Simulation summary

According to SevenNet-0+D3(BJ) (machine-learned potential), double perovskite Sr2AlTaO6 (Fm-3m) has a volume of 11.9 Å³ per atom.

According to HISS+SOC, PbMg4SeTe4 (#139) (under 4 GPa pressure) has a volume of 25.0 Å³ per atom.

In the lab, V3B4 (Immm) shows a volume of 8.52 Å³/atom (diffraction). According to HSE06, V3B4 (#71) has a volume of 8.3 Å³ per atom.

According to rev-vdW-DF2, ordered SrAgP0.5Sb0.5 (#38) has a volume of 26.4 Å³ per atom.

At the optPBE-vdW level, GaAl2BP4 (#6) shows a volume of 18.5 Å³ per atom.

At the LDA level, RbK2ScCl6 (#148) (uniaxial strain ε = +1% along [11-20]) shows a volume of 29.2 Å³ per atom.

According to r²SCAN+rVV10, ordered Lu2TiMg0.5Zn0.5N (#139) has a volume of 17.9 Å³ per atom.

At the r2SCAN level, Ba2AuAs (#225) shows a volume of 31.7 Å³ per atom.

Measurements on unstrained TiAgF6 (P-1) find a volume of 14.10 Å³/atom (diffraction). According to r2SCAN, TiAgF6 (#2) (+1% equibiaxial strain in (001)) has a volume of 14.0 Å³ per atom.

At the LDA level, ordered Mg0.75Zn0.25O (#12) shows a volume of 9.3 Å³ per atom.

According to PET-OMAD-S+D3(BJ) (machine-learned potential), ordered In0.25Ga0.75Te0.75S0.25 (#156) (+1% equibiaxial strain in (0001)) has a volume of 27.5 Å³ per atom.

According to PET-MAD-S 1.6 (machine-learned potential), K4H3F (I4/mmm) (at 6 GPa) has a volume of 17.1 Å³ per atom.

At the rSCAN level, CrB-type YGe (#63) (-1.6% equibiaxial strain in (001)) shows a volume of 22.2 Å³ per atom.

According to PBEsol, ZrAuAl (#194) (uniaxial strain ε = -3% along [11-20]) has a volume of 17.9 Å³ per atom.

As measured, CuAlO2 (P63/mmc) at ambient pressure has a volume of 9.99 Å³/atom (diffraction). At the r2SCAN level, 2H-CuAlO2 (#194) (under 4 GPa pressure) shows a volume of 9.7 Å³ per atom.

At the HSE06 level, PbCd2ZnSe4 (#6) shows a volume of 29.0 Å³ per atom.

According to HSE12s, ZrIrCuAl (F-43m) has a volume of 15.5 Å³ per atom.

According to PBEsol, cubic perovskite SrFeO3 (uniaxial strain ε = +3% along [001]) has a volume of 11.0 Å³ per atom.

According to r2SCAN, ordered NaBr0.5Cl0.5 (#123) (1/1 superlattice) has a volume of 24.0 Å³ per atom.

At the r²SCAN+rVV10 level, SrNiSi2 (#166) shows a volume of 18.8 Å³ per atom.

According to r2SCAN, CoBiS (#31) has a volume of 18.2 Å³ per atom.

At the LDA level, rocksalt BaO (+1.2% equibiaxial strain in (001)) shows a volume of 20.7 Å³ per atom.

At the r2SCAN level, ZrAgAl (#187) shows a volume of 18.6 Å³ per atom.

According to LDA, YAlF6 (#225) (-1.5% equibiaxial strain in (001)) has a volume of 14.7 Å³ per atom.

According to optB88-vdW, W3Mo5 (Im-3m) has a volume of 15.9 Å³ per atom.

According to r2SCAN, MgSiF6 (#225) has a volume of 12.2 Å³ per atom.

At the PET-MAD-S 1.6 (machine-learned potential) level, LiCuSi4P6 (Cm) shows a volume of 18.3 Å³ per atom.

At the HSE06 level, Ir5Pt (#65) (+1% equibiaxial strain in (001)) shows a volume of 14.3 Å³ per atom.

At the rSCAN level, RhPd (#166) shows a volume of 14.3 Å³ per atom.

At the vdW-DF-cx level, CuHgInTe3 (Cm) shows a volume of 32.2 Å³ per atom.

According to PET-OMat-S (machine-learned potential), TiNbMoZn (#99) (uniaxial strain ε = -1% along [001]) has a volume of 16.2 Å³ per atom.

According to r²SCAN+SOC, Y4Rh4PbSi3 (#107) has a volume of 19.9 Å³ per atom.